| formula | space group | case | theory | remark | result | lab value |
|---|---|---|---|---|---|---|
| cubic Na3Sb | Fm-3m | +1.5% biaxial strain in the (001) plane | PBEsol on HSE06 bands+SOC | - | direction-averaged μ<sub>e</sub> at 300 K 780.8 cm²/(V s); mean mobility of electrons parallel to the strained plane at T = 300 K 774.3 cm²/(V s); 300 K electron mobility, perpendicular to the plane of strain 793.6 cm²/(V s); hole mobility μ<sub>h</sub> at 300 K (averaged over directions) 22.57 cm²/(V s); average hole drift mobility in the plane of strain at 300 K 22.65 cm²/(V s); hole drift mobility perpendicular to the plane of strain (T = 300 K) 22.42 cm²/(V s) | - |
| Sc<sub>2</sub>ZrGa | Pmmm | - | GGA-PBEsol | without LO-TO splitting | ω<sub>max</sub>(Γ) 217 cm⁻¹ | - |
| Sn5S2Se2Te | R3m | - | PET-OMat-S (machine-learned potential) | - | formation energy per atom -0.40 eV per atom | - |
| TiNbMoAl | P4mm | under +1.8% shear between [001] and [110] | HSE | - | lowest Γ-point phonon frequency excluding acoustic modes (imaginary reported as negative) 152.1 cm⁻¹ | - |
| L12 LaSn3 | Pm-3m | - | WC | - | average Fermi velocity 6.292 10⁵ m/s | - |
| Hf<sub>2</sub>Nb<sub>2</sub>CN<sub>2</sub> | Imm2 | - | r²SCAN | - | lattice parameter along the a axis 4.445 Å; b-axis length 4.523 Å; unit-cell edge length c 8.952 Å; crystallographic density D<sub>x</sub> 10.76 g/cc; mean nearest-neighbour distance 2.188 Å | - |
| Fr<sub>2</sub>ZnCdI<sub>6</sub> | P-3m1 | - | r²SCAN | - | harmonic average of the effective mass of holes over crystal directions 0.869 m_0 | - |
| RuRh7 | Fm-3m | - | HSE | - | cell volume per atom 13.4 Å³/atom | - |
| wurtzite zinc sulphide | - | +2.4% strain along the [11-20] axis, no transverse cell relaxation | LDA | - | total energy per atom referenced to zero strain 4.418 meV atom⁻¹; axial stress under uniaxial loading (tensile positive) 3.021 GPa | - |
| NiCo<sub>2</sub>Al<sub>3</sub> | P4/mmm | - | MS-B86bl | - | formation energy per atom -0.64 eV per atom | - |
| lithium iodide | P-3m1 | -1% uniaxial deformation along [1-100] | r2SCAN+D3(BJ) | without LO-TO splitting | ω<sub>max</sub>(Γ) 300 cm⁻¹ | LiI (Fm-3m): highest zone-centre phonon 144 cm⁻¹ (film, far-infrared transmission) |
| MgRuIrGa | F-43m | cell parameters taken from MgRuIrSn | r2SCAN+SOC | - | electronic DOS in a window of about ±0.2 eV centered on the Fermi energy 0.902 states/eV per atom; average Fermi velocity 4.615 10⁵ m/s | - |
| AgHSe | Aem2 | under biaxial strain of +3% in the (100) plane, other dimensions fixed | rVV10 | - | total energy per atom referenced to zero strain 3.870 meV atom⁻¹; mean in-plane normal stress in the tension-positive convention 0.899 GPa | - |
| Ti<sub>4</sub>PdAg | Cmmm | - | SevenNet-0 (machine-learned potential) | - | formation energy per atom -0.29 eV per atom | - |
| ZnCdHg<sub>2</sub>SeTe<sub>3</sub> | Pmm2 | - | HSE | - | lattice parameter along the a axis 4.486 Å; b-axis length 9.048 Å; unit-cell edge length c 6.313 Å; crystallographic density D<sub>x</sub> 6.744 g/cc; mean nearest-neighbour distance 2.686 Å | - |
| V<sub>3</sub>Ni<sub>2</sub> | I4/mmm | - | MEAM (force field) | - | lowest Γ-point phonon frequency excluding acoustic modes (imaginary reported as negative) 88.02 cm⁻¹ | - |
| Pd<sub>2</sub>CuSn<sub>4</sub> | R-3m | - | r2SCAN+SOC | doubtful | electronic DOS in a window of about ±0.2 eV centered on the Fermi energy 0.349 states/eV per atom | - |
| Mo<sub>2</sub>W<sub>7</sub> | P-3m1 | - | HSEsol | - | electronic DOS in a window of about ±0.2 eV centered on the Fermi energy 0.305 states/eV per atom | - |
| TaAgCu2 | Fm-3m | - | HLE17 | - | electronic DOS in a window of about ±0.2 eV centered on the Fermi energy 0.348 states/eV per atom; average Fermi velocity 4.242 10⁵ m/s | - |
| Ta<sub>3</sub>W<sub>2</sub>Mo | Cmm2 | - | GGA-PBEsol | - | electronic DOS in a window of about ±0.2 eV centered on the Fermi energy 0.695 states/eV per atom; Voigt–Reuss–Hill shear modulus 91.63 GPa; VRH-averaged elastic modulus E 245.3 GPa; Drude ħω_p (rms average over x, y and z) 7.071 eV; bulk resistivity × MFP, directional mean 7.245 10⁻¹⁶ Ω m²; Poisson's ratio (Hill) 0.338 | - |
| Ti<sub>4</sub>IrAg | P4/mmm | - | r2SCAN+SOC | - | electronic DOS in a window of about ±0.2 eV centered on the Fermi energy 0.489 states/eV per atom | - |
| rock salt barium telluride | Fm-3m | (001)-plane biaxial strain: -1.5% | r²SCAN | - | lowest Γ-point phonon frequency excluding acoustic modes (imaginary reported as negative) 88.50 cm⁻¹; mean phonon thermal conductivity κ<sub>ph</sub> at a temperature of 300 K 9.708 W/m·K; in-plane (⊥ c) lattice thermal conductivity at 300 K 10.54 W/m·K; c-axis lattice thermal conductivity at 300 K 8.034 W/m·K; directionally averaged lattice thermal conductivity at 300 K without isotope scattering 10.04 W/m·K | - |
| YCs<sub>2</sub>BiSeS<sub>3</sub> | Pm | - | M11 | - | calculated band gap 6.90 eV | - |
| BaHgBiH | P4/nmm | - | LDA | - | electronic DOS in a window of about ±0.2 eV centered on the Fermi energy 0.172 states/eV per atom; Voigt–Reuss–Hill shear modulus 26.37 GPa; VRH-averaged elastic modulus E 67.19 GPa; c<sub>11</sub> 89.49 GPa; c<sub>12</sub> 26.73 GPa; c<sub>13</sub> 35.41 GPa | - |
| Na<sub>2</sub>MgHgF<sub>6</sub> | R3 | - | AK13 | - | electron effective mass m* 1.33 m_0 | - |
| Rb<sub>2</sub>Na<sub>2</sub>HgAs<sub>2</sub> | R-3m | - | PBEsol+SOC | - | calculated E<sub>g</sub>^dir 0.529 eV | - |
| Ra2CdSeO6 | Fm-3m | - | HSE | - | formation energy per atom -1.63 eV per atom | - |
| KMgBi | P4/nmm | at 2 GPa | r²SCAN | - | lowest Γ-point phonon frequency excluding acoustic modes (imaginary reported as negative) 60.03 cm⁻¹; mean phonon thermal conductivity κ<sub>ph</sub> at a temperature of 300 K 4.623 W/m·K; in-plane (⊥ c) lattice thermal conductivity at 300 K 5.849 W/m·K; c-axis lattice thermal conductivity at 300 K 2.172 W/m·K; directionally averaged lattice thermal conductivity at 300 K without isotope scattering 4.702 W/m·K | KMgBi (P4/nmm) at ambient pressure: thermal conductivity 3.4 W/(m K) (single crystal, in the basal plane, 300 K, steady-state heater and sink), thermal conductivity 0.929 W/(m K) (single crystal, along c, 300 K, steady-state heater and sink) |
| K<sub>2</sub>N<sub>3</sub>I | P4/mbm | - | GGA-PBEsol | without LO-TO splitting | ω<sub>max</sub>(Γ) 2177 cm⁻¹ | - |
| Pt<sub>5</sub>ZnAl<sub>2</sub> | Cmmm | - | SevenNet-l3i5 (machine-learned potential) | - | Voigt–Reuss–Hill shear modulus 55.57 GPa; VRH-averaged elastic modulus E 152.9 GPa; Poisson's ratio (Hill) 0.376; polycrystalline longitudinal sound velocity 4.263 km s⁻¹; transverse elastic wave velocity in the polycrystal 1.904 km s⁻¹; elastic Debye temperature θ<sub>D</sub> 260.3 K | - |
| TiIrRhIn | I-4m2 | - | HSE | without LO-TO splitting | ω<sub>max</sub>(Γ) 247 cm⁻¹ | - |
| Al<sub>5</sub>P<sub>4</sub>Sb | R3m | - | PET-OMAD-S (machine-learned potential) | - | formation energy per atom -0.44 eV per atom | - |